Calculated properties

Crystal  Space group  System  experimental value  Functional  Remark  Result
cubic SrHfO3  -  -  SrHfO3 (monoclinic): formation enthalpy -1783.6 kJ/mol (298 K)  r2SCAN meta-GGA  -  formation energy per atom -3.7 eV/atom
Mn3Fe2O2F8  P21/c  -  -  r2SCAN+U  -  atomic volume 12 Å3/atom
SrMnAs  P6_3/mmc  -  -  r2SCAN meta-GGA  -  formation energy per atom -0.7 eV/atom
Yb6Ni3Al7O24  C2/c  -  -  r2SCAN+U  the magnetic order is undecided  magnetic moment per atom 0.0 μB/atom
LiBeBO3  P6_3/m  -  LiBeBO3 (P-1): volume 8.54 Å³/atom (293 K, diffraction)  r2SCAN meta-GGA  -  atomic volume 8 Å3/atom
Cs3VTe4  I-43m  -  -  r2SCAN meta-GGA  -  atomic volume 48 Å3/atom
LaPd2Ga3  P6/mmm  -  -  r2SCAN meta-GGA  -  formation energy per atom -0.8 eV/atom
HfTa2B7  P2/m  -  -  r2SCAN meta-GGA  -  magnetic moment per atom 0.0 μB/atom
YBr  C2/m  -  -  r2SCAN+rVV10  -  maximum atomic magnetic moment μ_max 0.12 μB; net magnetization 0.06 T; magnitude of the spin polarisation of the Fermi-level density of states 46 %; energy by which FM order is favored over the best competing order 4.8 meV per magnetic atom
CsKHg2Cl6  I422  -  -  HSEsol  -  calculated direct gap E_g^dir 1.65 eV; calculated E_g (with SOC) 1.43 eV; ρ 4.40 g/cm3; energy relative to the most stable decomposition products 39 meV/atom
β-TiFeH  Pmma  -  -  PBEsol+DMFT at 600 K with a fixed double counting, paramagnetic  -  charge gap of the paramagnetic DMFT solution 0.0 eV; ratio of the DMFT effective mass to the band mass 1.8; Sommerfeld coefficient γ per formula unit from DMFT 9.6 mJ/(mol K²); instantaneous local moment (DFT+DMFT) 1.78 μB; long-lived local magnetic moment (DMFT) 0.6 μB
Mg2MnN2  I4/mmm  -  -  r2SCAN+rVV10  -  ρ 2.70 g/cm3; energy relative to the most stable decomposition products 219 meV/atom; cohesion energy 3.97 eV/atom
RbLaHf2O6  I-42m  -  -  HSE06 hybrid DFT  -  calculated band-gap energy 5.5 eV
TlUS3  R-3  -  -  r2SCAN+rVV10  -  ρ 6.12 g/cm3; energy relative to the most stable decomposition products 41 meV/atom; cohesion energy 4.73 eV/atom
cubic RbSrCl3  -  -  -  r2SCAN0  -  calculated band-gap energy 7.1 eV
cubic Laves phase TaCo2  -  -  -  DFT (PBE)  -  shear modulus of elasticity 122.6 GPa; Young modulus 316 GPa
CoHfF6  R-3m  -  -  r2SCAN+U  -  magnetic moment per atom 0.0 μB/atom
Ba3PtS5  P63/mcm  -  -  r2SCAN+rVV10  -  ρ 5.56 g/cm3; energy relative to the most stable decomposition products 131 meV/atom; cohesion energy 4.78 eV/atom
NaBeSiF7  R3  -  -  r2SCAN meta-GGA  -  ρ 1.65 g/cm3; cohesion energy 4.81 eV/atom
Li4VTcO8  F-43m  -  -  r2SCAN meta-GGA  -  magnetic moment per atom 0.0 μB/atom
Hf2Fe3Ge  P63/mmc  -  -  r2SCAN meta-GGA  -  formation energy per atom -0.4 eV/atom
NiVF8  P-1  -  -  r2SCAN+U  -  formation energy per atom -2.4 eV/atom
CaFe2O4  P2_1/m  -  -  r2SCAN+U+rVV10  -  atomic volume 12 Å3/atom
VSbO4  Cmmm  -  -  r2SCAN+U  -  maximum atomic magnetic moment μ_max 1.52 μB; net magnetization 0.00 T; energy by which FM order is favored over the best competing order -27 meV per magnetic atom
LaAg  Cmcm  -  -  r2SCAN meta-GGA  -  ρ 7.13 g/cm3; energy relative to the most stable decomposition products 10 meV/atom; cohesion energy 3.66 eV/atom; density of states at the Fermi level 0.90 per eV per atom
UAuBi2  P4/nmm  -  saturation moment per atom 0.3125 μB (1.8 K, spontaneous magnetization along the easy axis)  r2SCAN meta-GGA  -  magnetic moment per atom 0.0 μB/atom
AcCl2F  P6_3/mmc  -  -  r2SCAN, of the electrons alone, at long wavelengths  -  refractive index 1.723; n_max − n_min 0.072
Cs2LiInCl6  P-3m1  -  -  r2SCAN+rVV10  -  formation energy per atom -2.0 eV/atom
NaLi3MnH6  R-3m  -  -  r2SCAN meta-GGA  -  ρ 1.61 g/cm3; energy relative to the most stable decomposition products 40 meV/atom; cohesion energy 2.40 eV/atom
LaTaSiO6  P1  no spin  -  DFT (PBE)  -  atomic volume 13 Å3/atom
AlBO3  P6_322  -  -  HSE06 hybrid DFT  -  calculated direct gap E_g^dir 5.93 eV
Ba3Fe2O7  Cmce  -  -  r2SCAN+U  -  energy by which FM order is favored over the best competing order 1 meV per magnetic atom